HfZrTi2Ge4 (Pmm2), 1 + 1 superlattice / rev-vdW-DF2 / density of states within about 0.4 eV of the Fermi energy: 0.525 states/eV per atom
TaVCN (No. 31), superlattice with a 1 + 1 repeat / DFT-PBEsol / density of states within about 0.4 eV of the Fermi energy: 0.609 states/eV per atom
NiV$_2$ (No. 225) / RPBE / density of states within about 0.4 eV of the Fermi energy: 1.716 states/eV per atom
TaWCN (No. 156), superlattice with a 4 + 4 repeat / SCAN / density of states within about 0.4 eV of the Fermi energy: 0.396 states/eV per atom
Co$_2$Ni$_2$CuPd (No. 156), superlattice with a 1 + 1 repeat / DFT (r2SCAN) / density of states within about 0.4 eV of the Fermi energy: 0.979 states/eV per atom / spin polarisation near the Fermi level: -68.73 % / max. atomic spin moment m$_s$: 2.061 μB
Cu / AM05 / density of states within about 0.4 eV of the Fermi energy: 0.309 states/eV per atom / isotropically averaged Drude plasma energy: 8.845 eV / ρ$_{0λ}$ averaged over transport directions: 6.782 10⁻¹⁶ Ω m² [experiment: plasma energy = 8.8 eV (Drude fit to optical data)]
YHfC$_4$ (No. 47) / DFT-PBE / density of states within about 0.4 eV of the Fermi energy: 0.199 states/eV per atom
CaSb2 (Cmcm) / DFT-PBE / density of states within about 0.4 eV of the Fermi energy: 0.313 states/eV per atom
NaCl-type HgO / DFT (LDA) (remark: doubtful: the average over energy may be far from the value at the Fermi level itself, and can even change the other way) / density of states within about 0.4 eV of the Fermi energy: 0.193 states/eV per atom
PdIrCo$_4$Pt$_2$ (No. 13), superlattice with a 2 + 2 repeat / DFT-PBE / density of states within about 0.4 eV of the Fermi energy: 1.136 states/eV per atom / spin polarisation near the Fermi level: -53.07 % / max. atomic spin moment m$_s$: 1.860 μB
Sr$_2$TaSnO$_6$ (No. 123) / DFT (LDA) / density of states within about 0.4 eV of the Fermi energy: 0.246 states/eV per atom
TaSiC$_2$ (No. 122) / DFT (LDA) / density of states within about 0.4 eV of the Fermi energy: 0.471 states/eV per atom
AuAgIn$_2$ (No. 51) / DFT-PBEsol / density of states within about 0.4 eV of the Fermi energy: 0.382 states/eV per atom
ZrNbCN (P4mm), 4 + 4 superlattice / DFT-PBE / density of states within about 0.4 eV of the Fermi energy: 0.351 states/eV per atom
CuZnO2 (P3m1) / DFT-PBE (remark: doubtful) / density of states within about 0.4 eV of the Fermi energy: 0.707 states/eV per atom
TiTaNbC$_3$ (No. 156) / revPBE / density of states within about 0.4 eV of the Fermi energy: 0.314 states/eV per atom
ordered NbAs$_{0.5}$P$_{0.5}$ (No. 44) / DFT-PBE / density of states within about 0.4 eV of the Fermi energy: 0.296 states/eV per atom
Ti2TaNbRu4 (P4/mmm), 1 + 1 superlattice / DFT-PBEsol / density of states within about 0.4 eV of the Fermi energy: 0.712 states/eV per atom
Ga$_4$PAsBiSb (No. 8), superlattice with a 2 + 2 repeat / DFT (LDA) (remark: doubtful: the k-mesh, or the interpolation on it, may be too coarse) / density of states within about 0.4 eV of the Fermi energy: 0.088 states/eV per atom
FeCoPdPtB4 (Pm), 1 + 1 superlattice / PW91 / density of states within about 0.4 eV of the Fermi energy: 0.308 states/eV per atom
gamma-MoNi$_3$ / PW91 / density of states within about 0.4 eV of the Fermi energy: 0.849 states/eV per atom
ordered In$_{0.5}$Al$_{0.5}$Sb$_{0.5}$As$_{0.5}$ (No. 156), superlattice with a 2 + 2 repeat / PBEsol+D3(BJ) / density of states within about 0.4 eV of the Fermi energy: 0.048 states/eV per atom
ordered Ta$_{0.25}$Nb$_{0.75}$C (No. 25) / revPBE / density of states within about 0.4 eV of the Fermi energy: 0.451 states/eV per atom
Hf3ZrC2N2 (Pm) / DFT-PBEsol / density of states within about 0.4 eV of the Fermi energy: 0.234 states/eV per atom